Simulation summary

Within HSEsol, NaCl-type MgSe is found to have a calculated energy gap of 2.7 eV. When MgSe (zincblende, F-43m) is measured, the band gap is 4.0 eV.
Ag2CdSnSeS3 [Cm] was studied in hybrid DFT (HSE06), where its calculated energy gap equals 1.1 eV.
orthorhombic Ge1 S2 Sc4 [#63] was studied in DFT (r2SCAN), where its calculated energy gap equals 0.0 eV.
Within r2SCAN+rVV10, mayenite electride (Ca6Al7O16) is found to have a calculated energy gap of 0.0 eV.
Within hybrid DFT (HSE06), α-BaZn2As2 [Pnma] is found to have a calculated energy gap of 0.7 eV. When BaZn2As2 (tetragonal ThCr2Si2-type (beta), I4/mmm) is measured, the band gap is 0.23 eV (ceramic, four-probe dc conductivity).
Within HSE06+D3, rhombohedral Li4 P2 Sr1 [#166] is found to have a calculated energy gap of 1.6 eV.
monoclinic Cu2 In2 Mg1 S5 [#8] was studied in hybrid DFT (HSE06), where its calculated energy gap equals 1.2 eV.
rhombohedral O6 Ru1 Sr4 [#167] was studied in DFT (r2SCAN), where its calculated energy gap equals 0.5 eV.